Computed values

Compound & Symmetry & Case & Method & Remark & Result & observed \\
\hline
C5 V3 W2 & I$\bar{4}$m2 & - & DFT-r2SCAN & - & mean atomic volume 12.0 Å3/atom & - \\
Cu1 Ni2 & P$\bar{3}$m1 & - & MACE-MPA-0 (machine-learned potential) & - & mean atomic volume 11.2 Å3/atom & - \\
fcc Co & - & - & DFT-r2SCAN & - & mean atomic volume 10.8 Å3/atom & volume = 11.13 Å³/atom (291 K, diffraction) \\
Al5 As1 Sb4 & I$\bar{4}$ & - & DFT-PBE & - & ΔH$_{f}$ -0.22 eV per atom & - \\
Nb2 O5 & Cmmm & +1.2% uniaxial strain along [100] & SevenNet-l3i5 (machine-learned potential) & - & energy relative to the unstrained structure 1.198 meV/atom; stress along the uniaxial loading direction (positive for tension) 2.243 GPa & - \\
As4 Cd1 Ge1 P2 & P$\bar{6}$m2 & at 3 GPa & DFT-PBEsol & - & calculated bandgap energy 0.00 eV & - \\
Al1 Ga2 N3 & P3m1 & +3% biaxial strain in the (0001) plane & DFT-PBEsol & - & energy relative to the unstrained structure 26.44 meV/atom; average in-plane stress (tensile positive) 12.27 GPa & - \\
F6 Fe2 Li1 Na1 & Amm2 & +1% uniaxial strain along [001] & DFT (LDA) & - & magnetization M 0.80 μ_B/atom & - \\
rocksalt AgCl & - & -1% biaxial strain in the (001) plane & GW (G0W0@LDA) & - & calculated bandgap energy 2.29 eV & unstrained AgCl (Fm-3m): band gap = 3.2 eV (298 K) \\
Ba3 O9 Sn2 Zr1 & P4/mmm & - & DFT-PBE & - & crystal density 6.630 g cm⁻³; mean NN distance 2.263 angstrom; cell parameter a 4.204 angstrom; c 12.54 angstrom; average distance from the Sn site to its 5 nearest neighbors 2.093 angstrom & - \\
α-NaOH & Cmcm & +1.5% biaxial strain in the (001) plane & DFT-PBEsol & - & m$_{e}$* 0.47 m0 & - \\
F4 In1 Ru1 & P$\bar{4}$3m & - & DFT-PBEsol & - & density of states within about 0.2 eV of the Fermi energy 0.980 states/eV per atom; spin polarisation in the vicinity of the Fermi level -84.53 %; maximum spin magnetic moment on a single atom 2.385 μ_B & - \\
Cu2 Ni1 Se3 & P$\bar{6}$m2 & at 3 GPa & rVV10 & - & density of states within about 0.4 eV of the Fermi energy 0.645 states/eV per atom; spin polarisation in the vicinity of the Fermi level -11.86 %; maximum spin magnetic moment on a single atom 0.338 μ_B & - \\
GeCo & Pm-3m & spins alternating (111) planes & DFT-PBEsol & doubtful: it includes the strain energy of another functional's geometry & E − E(FM start) 30.45 meV per Co atom & - \\
Mo4 S1 Se4 Te3 & Pm & - & DFT-r2SCAN & - & m$_{e}$* 0.70 m0 & - \\
In1 Sb1 Te3 & Immm & on the lattice of BiSbTe3 & DFT-PBE & - & density of states within about 0.2 eV of the Fermi energy 0.431 states/eV per atom & - \\
Pb3ZrTi2O9 & Pmm2 & - & DFT-PBEsol & without LO-TO splitting & ω$_{max}$(Γ) 716 cm^-1 & - \\
Pt2GeSi & P21/m & -1.5% biaxial strain in the (010) plane & DFT-PBEsol & - & longest Si–neighbour distance in the first coordination sphere 2.935 angstrom; lattice strain Δd/d$_{0}$ of the (010) planes 1.880 % & - \\
Hf2 S6 Zr1 & R$\bar{3}$ & +2.25% biaxial strain in the (0001) plane & PET-OMat-S+D3(BJ) (machine-learned potential) & - & mean atomic volume 22.3 Å3/atom & - \\
Hg3 Se1 Te5 Zn3 & P3m1 & +1% biaxial strain in the (0001) plane & DFT-HSE06 & - & calculated direct gap E$_{g}$,dir 0.551 eV & - \\
Al3 O6 Y1 & R3 & on the lattice of ScAl3O6 & LAK & - & calculated bandgap energy 6.41 eV & - \\
rutile (TiO$_{2}$) & - & - & DFT-PBEsol & - & calculated direct gap E$_{g}$,dir 1.857 eV & smallest direct gap = 3.2 eV (rutile) \\
Al1 Bi2 Ga1 & P4/mmm & - & DFT-PBE & - & bulk modulus 43 GPa & - \\
Cr1 F4 In2 & I4/mmm & - & DFT-HSE06 & - & magnetization M 0.54 μ_B/atom & - \\
As1 Nb2 P1 & Cm & -1.6% uniaxial strain along [100] & DFT-PBE & - & longest Nb–neighbour distance in the first coordination sphere 2.644 angstrom; avg. transverse strain ε$_{T}$ 0.423 % & - \\
As1 Ga1 In1 N1 & P3m1 & - & PET-MAD-S 1.6 (machine-learned potential) & - & mean atomic volume 18.9 Å3/atom & - \\
Ge3 O8 Si1 & C2/m & +2% uniaxial strain along [001] & DFT-r2SCAN & - & cell parameter a 8.617 angstrom; lattice constant b 5.637 angstrom; c 4.449 angstrom; crystal density 5.746 g cm⁻³; mean NN distance 1.825 angstrom; minimum distance from Ge to its nearest neighbors 1.853 angstrom & - \\
sphalerite (ZnS) & - & +2% uniaxial strain along [111] & Stillinger-Weber (force field) & - & energy relative to the unstrained structure 1.535 meV/atom; stress along the uniaxial loading direction (positive for tension) 1.072 GPa & - \\
Al2 Cu1 Ni1 & P$\bar{6}$m2 & - & DFT-PBE & - & ΔH$_{f}$ -0.31 eV per atom & - \\
As1 B5 N2 Sb2 & C2 & - & PET-MAD-S 1.6 (machine-learned potential) & without LO-TO splitting & ω$_{max}$(Γ) 864 cm^-1 & - \\
B20 RuSi & - & +1.2% biaxial strain in the (001) plane & HSE06@PBE & doubtful: the step to a band edge, which was taken from another method's bands, may not hold here & calculated direct gap E$_{g}$,dir 0.444 eV & unstrained RuSi (P213): band gap = 0.26 eV (electrical transport) \\
As1 N2 Zr2 & I4/mmm & at 2 GPa & r2SCAN+rVV10 & - & mean atomic volume 16.0 Å3/atom & - \\